Within TASK, FePO [P2$_{1}$/c, no. 14] is found to have a magnetic moment per atom of 0.33 μB/atom.
CaRhAs [P2$_{1}$3, no. 198] (under an applied pressure of 2 GPa) was studied in r2SCAN, where its DOS within ~0.4 eV of E$_{F}$ equals 0.310 states/eV per atom.
Sn$_{4}$GeTe$_{5}$ [I4/mmm, no. 139] (-1.5% strain applied along the [001] axis) was studied in MS0, where its E$_{strain}$ equals 3.126 meV per atom and its longitudinal stress in uniaxial tension (+) or compression (−) equals -2.146 GPa.
Within HSE06+D3(BJ), Ta2PdS6 [C2/m] (+1.5% biaxial strain in the (001) plane, other dimensions held) is found to have a calculated energy gap of 0.45 eV. Measurements on Ta2PdS6 (C2/m) find a band gap of 0.82 eV (nanostructure, 3 layers).
Within HSE06, Na2InBO4 [I-4] (remark: without LO-TO splitting) is found to have an ω$_{max}$(Γ) of 862 cm^-1.
InAl$_{4}$BAs$_{6}$ [Cm, no. 8] (with the lattice vectors of InAl$_{4}$BP$_{6}$) was studied in r2SCAN, where its median optical excitation energy equals 5.077 eV.
MgAgP [P4/nmm, no. 129] was studied in HSE06, where its arithmetic mean of the Voigt and Reuss shear moduli equals 37.43 GPa, its Young's modulus E in the Hill approximation equals 97.61 GPa, its C$_{11}$ equals 138.6 GPa, its C$_{12}$ equals 38.60 GPa, its C$_{13}$ equals 65.01 GPa and its C$_{33}$ equals 134.9 GPa.
H$_{4}$MnO$_{2}$Cl$_{2}$ [C2/m, no. 12] (-3% strain applied along the [001] axis) was studied in LDA+U (remark: not the ground state), where its hole eff. mass (directional harmonic avg.) equals 1.317 m₀ and its largest local magnetic moment (spin contribution) equals 4.508 μ_B.
SiGe [P-6m2] was studied in r2SCAN, where its electron band mass equals 0.32 m₀.
Within PBEsol+DMFT, TiGeO$_{4}$ [I$\bar{4}$, no. 82] is found to have a maximum PM-phase persistent d-shell moment of 0.039 μ_B and a largest equal-time local magnetic moment of any d shell of 1.206 μ_B.
NiCo4Ge2 [R-3m] (+1.5% biaxial strain in the (0001) plane) was studied in AM05, where its magnetic moment per atom equals 0.29 μB/atom.
Within PBEsol, NaC$_{9}$H$_{7}$O$_{7}$ [P$\bar{1}$, no. 2] (-0.5% strain applied along the [001] axis) (remark: without LO-TO splitting) is found to have an ω$_{max}$(Γ) of 3357 cm^-1.
NpSn$_{3}$ [Pm$\bar{3}$m, no. 221] was studied in optPBE-vdW, where its average volume per atom equals 25.8 A^3/atom. As measured, it has a volume of 24.77 Å³/atom (diffraction).
Within AM05, Cs3NaS4 [Immm] is found to have a calculated energy gap of 1.31 eV.
Mo$_{6}$SnGe [P4/mmm, no. 123] was studied in PBEsol, where its bulk modulus equals 236 GPa.
YAgCuGa [F$\bar{4}$3m, no. 216] was studied in PET-OMat-S (machine-learned potential), where its average volume per atom equals 18.4 A^3/atom.
Mg$_{4}$Co$_{8}$Al$_{3}$Si [Pm$\bar{3}$m, no. 221] was studied in SevenNet-l3i5 (machine-learned potential) (remark: without LO-TO splitting), where its ω$_{max}$(Γ) equals 366 cm^-1.
Mg$_{4}$Pt$_{2}$GaSn [P$\bar{6}$m2, no. 187] was studied in MACE-MPA-0 (machine-learned potential), where its lowest ω$_{opt}$(Γ) (< 0 if imaginary) equals 53.59 cm^-1.
Within GLLB-SC, K$_{2}$BaSnI$_{6}$ [R3, no. 146] (under an applied pressure of 4 GPa) is found to have a calculated E$_{g}$^dir of 4.418 eV.
GeSeTe [P2$_{1}$/m, no. 11] was studied in rev-vdW-DF2, where its reflectivity at 589 nm equals 52.76 %, its optical constant n at 589 nm equals 2.950, its k at 589 nm equals 3.062, its optical constant n at 193 nm equals 1.065 and its k at 193 nm equals 2.041.
Within MACE-MPA-0 (machine-learned potential), La2FeAlO6 [P4/mmm] is found to have a bulk modulus of 176 GPa.
LuWN$_{3}$ [R3c, no. 161] was studied in LDA, where its electron band mass equals 0.54 m₀.
Na$_{3}$Cu$_{3}$As$_{2}$Se$_{2}$S$_{6}$ [P1, no. 1] was studied in HSE06, where its calculated energy gap equals 1.82 eV.
Mg$_{2}$AsP$_{7}$ [P1, no. 1] (-3% [001] uniaxial strain, lateral dimensions fixed) was studied in vdW-DF3-opt1, where its calculated energy gap equals 0.26 eV.